YSc<sub>4</sub>InN<sub>6</sub> (yttrium scandium indium nitride) in Pm, lead on the scandium site (PbSc) (site 2 of 4), 1 in every 16 substituted; GGA-PBEsol; calculated largest gap near E<sub>F</sub>: 0.621 eV; calculated energy separation between the highest filled and lowest empty states: 0.000 eV
intermetallic Ta<sub>3</sub>W<sub>5</sub> in P4/mmm, (1 1 0)-oriented surface, t<sub>film</sub> = 4.5 Å; r²SCAN; density of electronic states g(E) within roughly 0.2 eV on either side of the Fermi level: 1.366 states/eV per atom
intermetallic LaScGa<sub>2</sub> in Fm-3m, neutral hydrogen interstitial (H<sub>i</sub>), 32-site supercell; rev-vdW-DF2; density of electronic states g(E) within roughly 0.4 eV on either side of the Fermi level: 0.560 states/eV per atom
intermetallic SrLa<sub>3</sub>Zn<sub>2</sub> in P4/mmm, magnesium on the zinc site (MgZn), 1 in every 8 substituted; GGA-PBEsol; density of electronic states g(E) within roughly 0.4 eV on either side of the Fermi level: 1.164 states/eV per atom
SrPSe<sub>3</sub> in P2<sub>1</sub>/c; MACE-MPA-0 (machine-learned potential); formation energy per atom: -0.98 eV atom⁻¹
Ta<sub>2</sub>NbAsP<sub>2</sub> in Amm2, (0 1 0)-oriented surface, t<sub>film</sub> = 19.9 Å; r²SCAN; work function: 4.29 eV
In<sub>8</sub>Te<sub>2</sub>Se<sub>3</sub>S<sub>3</sub>, 2D sheet; GGA-PBEsol; calculated largest gap near E<sub>F</sub>: 1.169 eV; calculated energy separation between the highest filled and lowest empty states: 1.169 eV
Sc<sub>2</sub>TaNbO<sub>8</sub> (scandium tantalum niobium oxide) in I-4; GGA-PBEsol; V/N: 10.7 Å3/atom
In<sub>5</sub>Al<sub>3</sub>PSb<sub>7</sub> in Pm, neutral indium vacancy defect (VIn) (site 5 of 5), 32-site supercell; r²SCAN; mean outward relaxation of the nearest neighbours around the defect: -0.370 Å; largest host-atom relaxation distance: 0.414 Å
Ga<sub>3</sub>Al<sub>2</sub>P<sub>2</sub>Sb<sub>3</sub> in Cm; PBEsol+D3(BJ); hole effective mass m<sub>h</sub>* harmonically averaged over directions: 0.244 m_0
Ag<sub>2</sub>GeTe<sub>3</sub> in Cmc2<sub>1</sub>; GGA-PBEsol; formation energy per atom: -0.01 eV atom⁻¹
Ga<sub>7</sub>Te<sub>10</sub> (gallium telluride) in R32; MACE-MPA-0 (machine-learned potential); formation energy per atom: -0.37 eV atom⁻¹; vs expt.: formation enthalpy = -958 kJ/mol, or -0.584 eV per atom (relying on a tabulated enthalpy of Ga₂Te₃, at 298 K, by the electromotive force method)
intermetallic Co<sub>4</sub>PtAl<sub>5</sub> in P4/mmm, (1 1 0)-oriented surface, t<sub>film</sub> = 7.9 Å; r²SCAN (remark: doubtful); work function: 4.90 eV
In<sub>5</sub>P<sub>3</sub>Sb<sub>2</sub> in C2, neutral phosphorus vacancy defect (VP) (site 2 of 2), 40-atom host supercell, chemical potentials taken from the elemental phases; r²SCAN; formation enthalpy: 2.23 eV
BeCdHgS<sub>3</sub> (beryllium cadmium mercury sulfide) in P3m1, (11-20)-oriented surface, t<sub>film</sub> = 3.9 Å; HSE06; calculated band gap: 3.26 eV
L12 Pt<sub>3</sub>In in Pm-3m, calcium on the indium site (CaIn), 1 in every 8 substituted; r²SCAN; a-axis length: 4.026 Å; ⟨d<sub>NN</sub>⟩ (dopant site, 12-fold coordination): 2.876 Å; per-atom volume change ΔV/V<sub>0</sub>: 0.466 %
Sb<sub>2</sub>Se<sub>2</sub>Te in R3m, silicon on the tellurium site (SiTe), 1 in every 7 substituted; MACE-MPA-0 (machine-learned potential) (remark: doubtful: it includes the strain energy of another functional's geometry); substitution energy E<sub>sub</sub>: 1.74 eV
intermetallic Au<sub>5</sub>Cu, (100)-oriented film, ca. 10 Å thick; r²SCAN; calculated band gap: 0.00 eV
YAgS<sub>2</sub> (yttrium silver sulfide), (001)-oriented film, film thickness ~12 Å, plane indexed on the ordered lattice; OFR2; valence band maximum below the vacuum level: 5.39 eV
Ni<sub>4</sub>Au<sub>2</sub>Si<sub>7</sub> (nickel gold silicide) in C2/m, (0 0 1)-oriented surface, t<sub>film</sub> = 7.5 Å; HSE06; work function: 5.12 eV
SrNiTeO<sub>6</sub> in P312, neutral argon interstitial (Ar<sub>i</sub>), 27-site supercell; LDA+U; calculated largest gap near E<sub>F</sub>: 0.785 eV; calculated energy separation between the highest filled and lowest empty states: 0.785 eV
intermetallic ScZr<sub>3</sub>Cu<sub>4</sub> in P4/mmm, (1 1 0)-oriented surface, t<sub>film</sub> = 6.8 Å; GGA-PBEsol; work function: 3.75 eV
Ti<sub>3</sub>V<sub>2</sub>C<sub>5</sub> (titanium vanadium carbide) in C2/m, (0 1 0)-oriented surface, t<sub>film</sub> = 4.2 Å; r²SCAN+rVV10; calculated band gap: 0.00 eV
PuTe<sub>2</sub> (plutonium telluride) in P4/nmm; LDA; V/N: 26.9 Å3/atom